Simulation summary

an estimate of Eu²⁺'s light (r²SCAN+U ΔSCF and a learned potential's force constants, scaled to measurement) gives Ba₃Sr₂F₁₀ (space group R3̄m) (site: Ba) an estimated Eu²⁺ 5d–4f emission energy of 2.83 eV.
an estimate of Eu²⁺'s light (r²SCAN+U ΔSCF and a learned potential's force constants, scaled to measurement) gives CaLu₂O₂F₄ (space group P3̄m1) an estimated Eu²⁺ 5d–4f emission energy of 2.80 eV.